First-principles data

orthorhombic CuRb3O2F2 (Immm); HSEsol; computed band-gap energy 3.15 eV
Li3Ta3OS2F12 (Cmcm); r2SCANh; computed band-gap energy 3.73 eV
Tb4CO3 (P2/c); r2SCAN (remark: 4f levels left out); computed band-gap energy 0.00 eV
tetragonal Ni3Nb2MgSb4 (I-42d); HSE06; computed band-gap energy 0.00 eV
defect chalcopyrite zinc gallium telluride; DD-r2SCANH with spin-orbit coupling; computed band-gap energy 1.63 eV [experiment: band gap 1.35 eV (defect chalcopyrite, 298 K, structure uncertain)]
tetragonal Zn2Ag2Se3 (I-4m2); r2SCAN+rVV10; computed band-gap energy 0.23 eV
cubic SnK8Sb4 (Fd-3m); r2SCAN; computed band-gap energy 0.55 eV
magnesium oxide; an optimally tuned hybrid; computed band-gap energy 8.27 eV [experiment: band gap 7.7 eV (direct, optical)]
trigonal MoInS3 (P312); rev-vdW-DF2; computed band-gap energy 0.82 eV
MgAs4 (P21/c); HSE06; computed band-gap energy 0.67 eV
trigonal Ta2Ca4O9 (P-3c1); r2SCAN; computed band-gap energy 5.08 eV
ScZr3Os4 (Im-3m); PBEsol; computed band-gap energy 0.00 eV
tetragonal ZnCdTe2 (I-42d); HSE06; computed band-gap energy 1.88 eV
triclinic V3Ta3Ti2O16 (P1); HSE06; computed band-gap energy 2.49 eV
rhombohedral Al3SiBC2 (R3m); HSEsol; computed band-gap energy 0.72 eV
rhombohedral YLu3O6 (R3); HSE06; computed band-gap energy 5.96 eV
ScAlN2 (Pna21); HSEsol; computed band-gap energy 3.87 eV
rhombohedral IrLu6O12 (R-3); HSE06; computed band-gap energy 1.97 eV
tetragonal CaCs2H4 (I4/mmm); HSE06; computed band-gap energy 4.08 eV
3C-silicon carbide; GW (G0W0 from r2SCAN); computed band-gap energy 2.57 eV [experiment: band gap 2.3 eV]
triclinic Mo4Nb3Sr3S14F3 (P1); HSE06; computed band-gap energy 1.73 eV
orthorhombic PtSiS (Pca21); HSE06; computed band-gap energy 1.84 eV
orthorhombic Ag2GaVO10As2 (Pna21); HSE06; computed band-gap energy 3.02 eV
rhombohedral CuLiH2 (R-3m); DD-r2SCANH with spin-orbit coupling; computed band-gap energy 1.12 eV